PBEsol gives ordered MgHf0.5Zr0.5N2 [P2/m, monoclinic] (ε_biax = +2% in the (001) plane) (remark: doubtful) a CBM effective mass of 0.35 m0. PBEsol predicts that α-CdSO4 [Pmn21, orthorhombic] has a static dielectric constant of 8.8. PBEsol gives calcium platinum palladium phosphide (Ca2Pt2Pd2P3) [I-4m2, tetragonal] a heat of formation of -1.00 eV per atom. r2SCAN predicts that NaSn2As2 [R-3m] has a DOS within ~0.2 eV of E_F of 0.298 states/eV per atom. MACE-MPA-0+D3(BJ) (machine-learned potential) predicts that C4H4Br2HgN2 [C2/c, monoclinic] (remark: doubtful: it relaxed to a cell whose proportions differ from the given one's by over 8%) has a cell volume per atom of 15.6 Å³/atom. In experiments on it, the volume is 14.99 Å³/atom (293 K, diffraction). SevenNet-0 (machine-learned potential) predicts that TaSi3C4 [Amm2, orthorhombic] has a Voigt–Reuss–Hill shear modulus of 82.36 GPa, an E_Hill of 215.3 GPa, a VRH Poisson's ratio of 0.307, a v_L (polycrystal) of 7.184 km s⁻¹, a v_t (polycrystal) of 3.793 km s⁻¹ and a Debye characteristic temperature from elastic data of 561.6 K. DD-PBE0 predicts that C5H13Cl3N2Zn [P21] (at 4 GPa) has a computed E_g^dir of 8.701 eV. HSE06 gives lanthanum platinum bismuth oxide (LaPtBiO) [P4/nmm, tetragonal] a computed band gap of 0.00 eV. PBEsol predicts that manganese sulfide (Mn2S3) [R-3c, rhombohedral] (pressurized to 4.5 GPa) has a relative volume variation of -4.125 %. vdW-DF-C09 gives BaPtPb3 intermetallic [I4mm, tetragonal] a computed band gap of 0.00 eV. HSEsol predicts that ZnAlSbS [R3m] (on the lattice of CdAlSbS) has a computed band gap of 0.45 eV. GLLB-SC gives BTe [Fmm2, orthorhombic] (+3.38% shear deformation between [010] and [100]) (remark: doubtful) a CBM effective mass of 0.31 m0. HSEsol predicts that Tl2RbAsF6 [Fm-3m] has a computed band gap of 3.50 eV. rMGGAC gives Al2CS [P-4m2] a computed E_g^dir of 1.945 eV. HSE06 gives Li7Al intermetallic [P-1, triclinic] (lattice fixed to that of Ag7Al) a computed band gap of 0.00 eV. GFN1-xTB (tight binding) gives CSi5 [R32] (+0.5% biaxial strain in the (0001) plane) a cell volume per atom of 17.7 Å³/atom.